DFT results

rutile CrO₂ by DFT-HSE06 => largest atomic spin magnetic moment 2.285 μB
Hf₅Ru₄Ni (space group P4/mmm, #123) by DFT-HSE06 => DOS within ~0.2 eV of EF 0.405 states/eV per atom
K₂MnCl₄Br₂ (space group I4/mmm, #139), Re atom occupying a Mn lattice site (Re_Mn), 1 in 4 by DD-RSH-CAM (remark: doubtful) => calculated largest spacing between adjacent energy levels near the Fermi level 1.694 eV
Ta₂S₃ (space group P2₁/m, #11) by DFT-r2SCAN => DOS within ~0.2 eV of EF 0.441 states/eV per atom
fcc Co, substitutional Ca atom (Ca_Co), 1 in 27 by DFT-PBEsol (remark: doubtful) => total spin moment per cell 40.65 μB
Zr2C (space group R-3m), (10-11) surface, 11.3 Å film by DFT-r2SCAN => nearest-neighbor distance averaged over all atoms 2.266 Å, distance between the top and bottom atomic planes of the slab 9.746 Å, minimum interatomic distance 2.208 Å
Ta₂PdC (space group R3̄m, #166), neutral missing Ta atom (V_Ta), 28-atom cell by DFT-HSE06 => DOS within ~0.4 eV of EF 0.393 states/eV per atom
YAu2 (space group I4/mmm), Zn substituting for Au, 1 in 18 by DFT-HSE06 => DOS within ~0.4 eV of EF 0.297 states/eV per atom
SrMnSi (100) surface (space group P4/nmm, #129), 7.9 Å film by DFT-r2SCAN => total magnetic moment per atom 0.80 Bohr magnetons per atom
TlPbBr3 (space group Cmcm), S substituting for Br (2-fold site), 1 in 18 by DFT-PBEsol => ΔE_sub 2.21 eV
Na2HgSnSe4 (space group I-4), (100) surface, 6.7 Å film by DFT-HSE06 => γ_surf 0.20 J m⁻²
Mg₂CdZnSe₄ (space group P3m1, #156), neutral missing Cd atom (V_Cd), 32-atom cell by DFT-PBEsol (remark: doubtful) => calculated largest spacing between adjacent energy levels near the Fermi level 1.407 eV
Ga₆Al₂NP₇ (space group Pm, #6), neutral missing Ga atom (V_Ga) (site 4 of 6), 32-atom cell by DD-r2SCANH (remark: doubtful: the moment doesn't fit the electron count, so bands are partly filled on this k-mesh) => calculated largest spacing between adjacent energy levels near the Fermi level 0.559 eV, calculated electronic gap between occupied and empty levels 0.000 eV, total spin moment per cell 2 μB, largest atomic spin magnetic moment 0.712 μB
scheelite-type CaWO₄ by DFT-PBEsol => V/N 12.8 Å³ per atom; vs observed: volume = 13.04 Å³/atom (298 K, diffraction)
Cd₂MgZnO₄ (space group P1, #1) by MACE-MPA-0 (machine-learned potential) => bulk modulus B0 102 GPa
YIr₄Ga₆ (001) surface (space group I4̄2m, #121), 9.2 Å film by MS0 => DOS within ~0.2 eV of EF 0.533 states/eV per atom
Zr₃Mn₃Ge₂Si (101̄0) surface (space group P6̄2m, #189), 22.7 Å film by DFT-HSE06 => total magnetic moment per atom 0.96 Bohr magnetons per atom
WPtAg (space group P4/nmm, #129) by PET-MAD-S 1.6 (machine-learned potential) => V/N 16.1 Å³ per atom
Rb₂YScS₄, (112̄0) surface slab, about 8 Å thick by DFT-HSE06 => calculated direct band gap 3.286 eV
Ca2MgPd2 (space group Immm) by DFT (LDA) (remark: doubtful: it includes the strain energy of another functional's geometry) => formation enthalpy -0.66 eV per atom
Y₂Zn₂Al, (100) surface slab, about 10 Å thick (on the ordered crystal's own axes), with Sc for the outermost Y by DFT-PBEsol => DOS within ~0.2 eV of EF 0.905 states/eV per atom
Sc4SnC2Se (space group P-6m2), neutral Sc vacancy (site 1 of 2), 32-atom cell by DFT-HSE06 => DOS within ~0.4 eV of EF 0.283 states/eV per atom
Y₈Si₃Ge₅O₂₈ (space group P1, #1) by SevenNet-0+D3(BJ) (machine-learned potential) => formation enthalpy -2.94 eV per atom
BaNCOI (space group Pnma, #62), As atom occupying a C lattice site (As_C), 1 in 8 by DD-RSH-CAM => calculated electronic gap between occupied and empty levels 3.150 eV, total spin moment per cell 1 μB, largest atomic spin magnetic moment 0.483 μB
SrBeAsH (space group P4/nmm, #129), neutral missing H atom (V_H), 32-atom cell, from the pure elements by DFT-r2SCAN => ΔEf 1.59 eV
RbMgCrF6 (space group P312), Mn substituting for Cr, 1 in 6 by PBE0-1/3 (remark: doubtful) => calculated largest spacing between adjacent energy levels near the Fermi level 5.616 eV
H-phase Ti₂AlC, Si atom occupying a C lattice site (Si_C), 1 in 8 by r2SCAN+SOC => DOS within ~0.4 eV of EF 0.402 states/eV per atom
LaCN₂F (space group Cmcm, #63), As atom occupying a N lattice site (As_N), 1 in 20 by DD-RSH-CAM => calculated largest spacing between adjacent energy levels near the Fermi level 4.147 eV, calculated electronic gap between occupied and empty levels 4.147 eV
ZrInTe (space group P4/nmm), I substituting for Te, 1 in 8 by DFT (LDA) => DOS within ~0.4 eV of EF 0.528 states/eV per atom
CuS2C2O6F6 (space group P-1), sheet, 1 layer by HSE06+D3(BJ) => conduction band minimum below the vacuum level 4.65 eV
BaGeTe3 (space group P-1) by PET-OMAD-S (machine-learned potential) => formation enthalpy -0.67 eV per atom
TaNb₂Ge₆ (001) surface (space group C222, #21), 20.2 Å film by DFT-r2SCAN => work function 4.32 eV